Simulation summary

Formula & Symmetry & System & measured & Functional & Result \\
\hline
lanthanum arsenide (La$_{4}$As$_{3}$) & I-43d, No. 220 & - & superconducting temperature = 0.65 K (anti-Th3P4 type) & anisotropic Eliashberg theory in r²SCAN & superconducting temperature by anisotropic Eliashberg theory in r2SCAN 5.5 K \\
HgZn$_{2}$AsI$_{3}$ & Pmm2, No. 25 & - & - & r²SCAN+rVV10 & shear modulus 11 GPa; Young's modulus 28 GPa \\
NaCl-type tin(II) selenide & - & - & volume = 27.27 Å³/atom (diffraction) & HSE06 & volume 27 Å³ per atom \\
D03-ordered triiron aluminide & - & double counting: fixed, bands: r2scan, kelvin: 600 & - & r²SCAN+DMFT at 600 K with a fixed double counting, paramagnetic, with an assumed rate for phonons & resistivity at 600 K by DMFT 201 μΩ cm; paramagnet's Seebeck coefficient at 600 K by DMFT -26 μV/K \\
rubidium zinc tin antimonide (Rb$_{2}$Zn$_{3}$Sn$_{2}$Sb$_{6}$) & I-43m, No. 217 & temperature: 600, bands: hse06, carriers: holes, doping: 19 & - & r²SCAN's bands fitted to HSE06's (with spin-orbit coupling) & band gap of the bands used, in HSE06 with spin-orbit coupling 0.86 eV \\
Mg3ZnInAsSe4 & R3m & start: r²SCAN, carriers: electrons & - & G0W0@r²SCAN, with spin-orbit coupling where it matters, averaged at 300 K, over all directions & mean electron mass by G0W0 0.14 mₑ \\
scandium nickel carbide (ScNiC$_{2}$) & Amm2, No. 38 & - & - & PBEsol & density 5.13 g/cm³; states at Fermi level 0.39 per eV per atom \\
tungsten monoboride & Pnma, No. 62 & - & WB (phase not stated): density = 16 g/cm³ (tetragonal); WB (tetragonal, I41/amd): cohesive energy = 7.73 eV per atom (atomization energy from thermochemical data at 298 K) & r2SCAN & density 15.57 g/cm³; energy above competing phases 34 meV/atom; cohesive energy 7.42 eV/atom; states at Fermi level 0.41 per eV per atom \\
Be$_{2}$PN$_{3}$ & Cc, No. 9 & - & - & HSE06 & calculated least direct gap 4.96 eV; density 3.26 g/cm³; energy above competing phases -156 meV/atom \\
(001)-oriented Be$_{2}$SiS$_{4}$ surface & I-4, No. 82 & - & - & r2SCAN & surface energy 0.8 J/m² \\
K2Cu3S2Br & R-3m & - & - & HSE06 & calculated band gap 2.6 eV \\
copper indium aluminum oxide (Cu$_{3}$In$_{2}$AlO$_{6}$) & P6$_{3}$/mcm, No. 193 & - & - & r²SCAN+U & bulk modulus 152 GPa \\